Computed values

1. Ga3Al5Sb3As5 (space group Cm): TPSS (remark: doubtful: it includes the strain energy of another functional's geometry) formation enthalpy -0.28 eV atom⁻¹
2. pyrite-type CuSe2: PET-OMat-S (machine-learned potential) formation enthalpy -0.08 eV atom⁻¹; vs experimental value: CuSe2 (Pnnm): formation enthalpy -43.1 kJ/mol (at 298 K, by calorimetry)
3. TiGe2O6 (space group C2): PBE formation enthalpy -2.05 eV atom⁻¹
4. Sc2InY2N5 (space group Immm): PET-MAD-S 1.6 (machine-learned potential) formation enthalpy -1.64 eV atom⁻¹
5. BiSbI6 (space group R3), sheet, 1 layer: PBE+D3(BJ) formation enthalpy -0.66 eV atom⁻¹
6. TaMoC2 (space group P-6m2): PET-MAD-S 1.6 (machine-learned potential) formation enthalpy -0.29 eV atom⁻¹
7. HfSnS4 (space group Imma): r2SCAN formation enthalpy -1.11 eV atom⁻¹
8. Sn4Se3S5 (space group Cm): PBE+D3 (remark: doubtful: it includes the strain energy of another functional's geometry) formation enthalpy -0.42 eV atom⁻¹
9. MgSnZn8O10 (space group P-4): PBE formation enthalpy -1.44 eV atom⁻¹
10. α-SnSe (space group Pnma): PET-MAD-S 1.6 (machine-learned potential) (remark: doubtful: it includes the strain energy of another functional's geometry) formation enthalpy -0.44 eV atom⁻¹; vs experimental value: formation enthalpy -89.96 kJ/mol
11. Ba3Al3Si2Ge (space group R32): PBE formation enthalpy -0.42 eV atom⁻¹
12. Cd2Hg6SSeTe6 (space group Pm): AM05 (remark: doubtful: it includes the strain energy of another functional's geometry) formation enthalpy -0.24 eV atom⁻¹
13. Ta3NbN4O4 (space group Cm): r2SCAN formation enthalpy -2.08 eV atom⁻¹
14. RuRhAl2 (space group P4/mmm): PET-OMat-S (machine-learned potential) formation enthalpy -0.89 eV atom⁻¹
15. HgSe (space group P3221): SCAN (remark: doubtful: it includes the strain energy of another functional's geometry) formation enthalpy -0.19 eV atom⁻¹; vs experimental value: HgSe (F-43m): formation enthalpy -10.4 kcal/mol (298 K)
16. ceria (CeO2) (space group Fm-3m): SevenNet-0 (machine-learned potential) formation enthalpy -3.50 eV atom⁻¹; vs experimental value: formation enthalpy -1088.7 kJ/mol (cerianite, 298.15 K)
17. Sn2GeSi (space group Pmm2): PBE+D3 (remark: doubtful: it includes the strain energy of another functional's geometry) formation enthalpy 0.12 eV atom⁻¹
18. Y2BiSb3O8Br2 (space group I4mm): r2SCAN formation enthalpy -2.19 eV atom⁻¹
19. Pt3TeSe5 (space group P3m1): r2SCAN+D3(BJ) formation enthalpy -0.43 eV atom⁻¹
20. Na4Ta2NbBiO12 (space group I4/mmm): PBEsol (remark: doubtful: it includes the strain energy of another functional's geometry) formation enthalpy -2.28 eV atom⁻¹
21. In4AsP2Sb (space group P-42m): PBEsol formation enthalpy -0.13 eV atom⁻¹
22. 1T-NbS2: r2SCAN (remark: doubtful: it includes the strain energy of another functional's geometry) formation enthalpy -1.17 eV atom⁻¹; vs experimental value: NbS2 (phase not stated): formation enthalpy -356 kJ/mol (298.15 K)
23. Cs2Rb2Au7Sn2 (space group R3m): PBEsol formation enthalpy -0.31 eV atom⁻¹
24. CoCu (space group P-6m2): PBEsol formation enthalpy 0.16 eV atom⁻¹